With DFT-LDA, we obtain for NbWO4 (Cmmm) an E_form of -2.6 eV atom⁻¹.

With rev-vdW-DF2, we obtain for Sn substituting for Al (next to 9 Al and 3 Mo) in NbMoAl10 (R-3) (1 in 40) (remark: doubtful: it includes the strain energy of another functional's geometry) a substitution energy of 1.0 eV.

With SevenNet-0+D3(BJ) (machine-learned potential), we obtain for a 2D slab of In₂TeSe (No. 156) (1-layer) an energy of cleavage of 0.3 J m⁻².

Calculations on a HfTiO₄(010) slab (No. 11) (3.8 Å thick film) with optB88-vdW (remark: doubtful: it includes the strain energy of another functional's geometry) yield a surface formation energy of 0.6 J m⁻².

Calculations on a Sc₂In₂AlN₅(100) slab (No. 12) (9.1 Å thick film) with DFT (PBEsol) yield a vacuum work function of 5.1 eV.

Calculations on YScAl2N4 (Pmmm) with DFT-LDA yield a cell volume per atom of 11 A^3/atom.

With DFT (PBE), we obtain for the (111) surface of diamond cubic Si (Fd-3m) (12.6 Å film, hydrogen-capped) an EA of 3.8 eV.

Calculations on a cubic NbC(001) slab (13.3 Å thick film) with r2SCAN meta-GGA yield a vacuum work function of 3.6 eV. In experiments on NbC (Fm-3m), the work function is 4.1 eV.

Calculations on an Ag₃Cd(0001) slab (No. 194) (9.5 Å thick film) with WC (remark: doubtful: it includes the strain energy of another functional's geometry) yield a surface formation energy of 0.9 J m⁻².

Calculations on a 2D slab of W₂SeTe₃ (No. 12) (1-layer) with DFT-LDA (remark: doubtful) yield an EA of 4.1 eV.

With PBE+D3(BJ), we obtain for an orthorhombic ZnSiN₂(100) slab (No. 33) (7.9 Å thick film) a calculated minimum direct band gap of 2.105 eV.

With rSCAN, we obtain for the (11-20) surface of wurtzite GaP (P63mc) (3.8 Å film) an ionization potential (IP) of 6.1 eV. Experiment gives GaP (F-43m) an ionisation energy of 6.01 eV.

Calculations on a neutral Ge vacancy (V_Ge) (site 2 of 2) in HfGe₂SiO₈ (No. 3) (24 atoms/cell) with DFT (PBE) yield a mean outward relaxation of the nearest neighbours around the defect of 0.155 angstrom and a largest displacement magnitude among host-lattice atoms of 0.261 angstrom.

With MS2, we obtain for a neutral O interstitial (Oᵢ) in NiAs-type PtSn (32 atoms/cell) a mean density of states in a window of roughly ±0.4 eV centred on E_F of 0.364 states/eV per atom.

With optB86b-vdW, we obtain for Br-site Se (Se_Br) in LiNaClBr (No. 160) (-1.5% (0001) epitaxial strain, dopant fraction 1/7) a calculated max. energy gap near E_F of 3.507 eV and a calculated energy gap between occupied and unoccupied states of 0.000 eV.

Calculations on the (11-20) surface of InAlAsSb (R3m) (8.8 Å film) with DFT (PBEsol) yield a calculated bandgap energy of 0.9 eV.

Calculations on O-site P (P_O) (site 5 of 6) in Mg₂CdZn₃O₆ (No. 156) (1 out of 18) with DFT-LDA (remark: doubtful: the moment doesn't fit the electron count, so bands are partly filled on this k-mesh) yield a net spin magnetisation per cell of 1.117 Bohr magnetons and a max. atomic spin moment m_s of 0.653 Bohr magnetons.

Calculations on ScInGa₂O₆ (No. 164) with DFT (PBEsol) yield an a-axis length of 3.311 angstrom and a c of 11.88 angstrom.

Calculations on a GaAlNP(11-20) slab (No. 160) (7.0 Å thick film) with r2SCAN meta-GGA (remark: doubtful: it includes the strain energy of another functional's geometry) yield a surface formation energy of 0.5 J m⁻².

Calculations on a sheet of CuI (P3m1) (2 layers) with r2SCAN+D3(BJ) yield an energy of cleavage of 0.3 J m⁻².

Calculations on an orthorhombic PtSi(010) slab (7.2 Å thick film) with r2SCAN meta-GGA yield a mean density of states in a window of roughly ±0.4 eV centred on E_F of 0.367 states/eV per atom.

With PBEsol+D3, we obtain for In₂SeS (No. 31) a cell volume per atom of 24 A^3/atom.

With MACE-MPA-0 (machine-learned potential), we obtain for the (110) surface of TiGeSi (F222) (8.5 Å film) a surface formation energy of 1.9 J m⁻².

With WC, we obtain for a Cd₂SSe(11-20) slab (No. 166) (7.8 Å thick film) (remark: doubtful: it includes the strain energy of another functional's geometry) a surface formation energy of 0.6 J m⁻².